| compound | symmetry | case | measured | method | remark | average volume per atom [Å3/atom] |
|---|---|---|---|---|---|---|
| ZrTiPd2Si2 | No. 160 | ε_biax = +2.4% in the (11-20) plane | - | DFT (PBEsol) | - | 18 |
| Ti12HfIn3 | Imm2 | at 6 GPa | - | DFT (PBEsol) | - | 17 |
| CsAlS2 | No. 15 | - | - | HSE06 hybrid DFT | - | 32 |
| beta-Sn | No. 141 | uniaxial strain ε = -1.2% along [001] | unstrained Sn (I41/amd): volume = 27.05 Å³/atom (diffraction) | r2SCAN meta-GGA | - | 27 |
| Ta4Fe5Ge | No. 123 | - | - | r2SCAN meta-GGA | - | 14 |
| LiHfPd2 | No. 225 | - | - | HSE06 hybrid DFT | - | 16 |
| Mg2KAlTe4 | No. 121 | - | - | DFT (PBEsol) | doubtful: it relaxed to a cell whose proportions differ from the given one's by over 8% | 33 |
| SnSi8C | No. 160 | uniaxial strain ε = -0.8% along [11-20] | - | DFT (PBEsol) | - | 19 |